{"formula": "chalcopyrite CdSiAs2", "case": "+2% biaxial strain parallel to (100)", "xc": "HISS", "computed energy gap [eV]": 1.83, "experimental value": "unstrained CdSiAs2 (I-42d): band gap 1.6 eV"}
{"formula": "Ti3Ta3C4N2", "sg": "No. 99", "xc": "DFT-LDA", "average DOS within approximately ±0.4 eV of the Fermi level [states/eV per atom]": 0.360}
{"formula": "WV3C4", "sg": "Amm2", "case": "on the lattice of WSi3C4", "xc": "DFT (r2SCAN)", "lowest zone-center optical phonon frequency (negative if imaginary) [cm⁻¹]": 97.53}
{"formula": "Pb3Ge5", "sg": "No. 25", "xc": "DFT (r2SCAN)", "average DOS within approximately ±0.2 eV of the Fermi level [states/eV per atom]": 0.141}